{"formula": "CsSbS2", "sg": "P21/c", "xc": "r2SCAN", "lattice parameter a [Å]": 7.822, "b [Å]": 9.895, "unit-cell edge length c [Å]": 7.114, "unit cell parameter beta [degrees]": 101.36, "measured": "a = 7.715, c = 7.059 Å (structure determination, on the paper's own axes)"}
{"formula": "RbBa2P5O15", "sg": "Pc, no. 7", "xc": "HSE06", "calculated E_gap [eV]": 7.11}